full-Heusler Pd2HfIn: theory against experiment

Lattice constant a
- measured: 6.534 Å (polycrystal, powder X-ray diffraction)
- measured: 6.53 Å (polycrystal, powder XRD)
- calculated, vdW-DF3-opt2: 6.539 Å
- calculated, GGA-PBEsol: 6.501 Å
- calculated, vdW-DF-cx: 6.51 Å
- calculated, LDA: 6.444 Å
- calculated, optB88-vdW: 6.58 Å
- calculated, r²SCAN: 6.545 Å
- calculated, PBE0: 6.552 Å
- calculated, r2SCAN+D4: 6.531 Å
- calculated, AM05: 6.495 Å
- calculated, BEEF-vdW: 6.629 Å
- calculated, HSE: 6.552 Å
- calculated, HSE06+D3: 6.453 Å
- calculated, r2SCANh: 6.535 Å
- calculated, GGA-PBE: 6.595 Å

Superconducting temperature
- measured: 2.3 K (Heusler, polycrystal, magnetic onset at 2.5 mT, magnetization)
- measured: 2.4 K (Heusler, polycrystal, bulk transition; broad onset already at about 3.1 K, resistivity)
- calculated, r2SCAN, by McMillan's formula: 3.4 K
- calculated, r2SCAN, by Allen and Dynes formula: 3.6 K
- calculated, r²SCAN: 3.2 K